We ran HSE06+D3 on copper(II) metaarsenite (CuAs₂O₄) (No. 135) and found that its calculated E_gap is 3.55 eV.
Measurements on HfB2 (P6/mmm) find a shear modulus of 228 GPa, a Young's modulus of 500 GPa (298 K) and a Poisson's ratio of 0.12 (298 K). We ran revTPSS on AlB2-type hafnium diboride and found that its isotropic shear modulus is 261 GPa, its isotropic Young's modulus is 591 GPa, its isotropic Poisson's ratio is 0.131, its elastic stiffness coefficient c11 is 629 GPa, its elastic stiffness coefficient c12 is 65.2 GPa and its elastic stiffness coefficient c13 is 135 GPa.
We ran RPBE on reedmergnerite (NaSi₃BO₈) and found that its isotropic shear modulus is 44.7 GPa, its isotropic Young's modulus is 109 GPa, its isotropic Poisson's ratio is 0.215, its elastic stiffness coefficient c11 is 204 GPa, its elastic stiffness coefficient c12 is 11.5 GPa and its elastic stiffness coefficient c13 is 41.3 GPa.
In the lab, EuTe (phase not stated) shows a zone-centre LO phonon of 145 cm⁻¹ (1.8 K, resonant Raman scattering). We ran r2SCAN+D3 on rock-salt EuTe (Fm-3m) (remark: the same as without the splitting, since it is a metal in r²SCAN+D3) and found that its maximum phonon frequency at Γ with the non-analytical term correction is 115 cm-1.
Experiment gives Dy2S3 (Pnma) a band gap of 1.77 eV (orthorhombic). When alpha-dysprosium sesquisulfide (on the r2SCAN structure) is calculated with G0W0@HSE06 (remark: 4f levels left out), the calculated smallest direct gap is 2.11 eV.
Measurements on LiGaSe2 (Pna21) find a = 6.832, b = 8.237, c = 6.535 Å (diffraction, on the paper's own axes). We ran HSE on lithium gallium diselenide (LiGaSe₂) (No. 33) and found that its unit-cell edge length a is 6.898 Å, its b-axis length is 8.269 Å and its unit-cell edge length c is 6.597 Å.
When yttrium tritelluride (YTe₃) (No. 63) is calculated with revPBE+D3, the atomic volume is 28.2 Å^3/atom.
Experiment gives CdIn2S4 (Fd-3m) a = 10.86 Å (spinel). When CdIn2S4 (Fd-3m) is calculated with optB86b-vdW, the unit-cell edge length a is 10.926 Å.